{"compound": "Tl2Ag2SeTe", "space_group": "P-6m2", "method": "AM05", "lowest optical phonon at the zone centre (negative if imaginary) [cm⁻¹]": -31.33}
{"compound": "GaAlAsBi", "space_group": "R3m, #160", "method": "PET-OMat-S (machine-learned potential)", "lowest optical phonon at the zone centre (negative if imaginary) [cm⁻¹]": 28.88}
{"compound": "A15 V3Si", "method": "DFT-r2SCAN", "lowest optical phonon at the zone centre (negative if imaginary) [cm⁻¹]": 86.56}
{"compound": "KVOBr3Cl", "space_group": "P1, #1", "system": "+1.5% biaxial strain in the (001) plane, other dimensions held", "method": "DFT-PBEsol", "lowest optical phonon at the zone centre (negative if imaginary) [cm⁻¹]": 49.59}
{"compound": "Cs2Na2HgAs2", "space_group": "R-3m, #166", "method": "PBEsol+SOC", "lowest optical phonon at the zone centre (negative if imaginary) [cm⁻¹]": 29.10}
{"compound": "rhombohedral WS2", "system": "+0.5% uniaxial strain along [11-20]", "measured": "unstrained WS2 (P63/mmc): thermal conductivity 53 W/(m K) (bilayer), thermal conductivity 124 W/(m K) (in the basal plane, 295 K), thermal conductivity 1.7 W/(m K) (along c, 295 K)", "method": "r²SCAN+D3(BJ)", "lowest optical phonon at the zone centre (negative if imaginary) [cm⁻¹]": 298.7, "mean lattice thermal conductivity at 300 K [W/(m K)]": 128.1, "lattice thermal conductivity across the c axis at 300 K [W/(m K)]": 190.4, "lattice thermal conductivity along the c axis at 300 K [W/(m K)]": 3.490, "mean lattice thermal conductivity at 300 K with a single isotope of each element [W/(m K)]": 174.9}
{"compound": "BiInSb2Se6", "space_group": "Cm", "method": "rVV10", "lowest optical phonon at the zone centre (negative if imaginary) [cm⁻¹]": 43.10}
{"compound": "KAlS2", "space_group": "P-4m2, #115", "method": "PET-OMAD-S (machine-learned potential)", "lowest optical phonon at the zone centre (negative if imaginary) [cm⁻¹]": 70.76}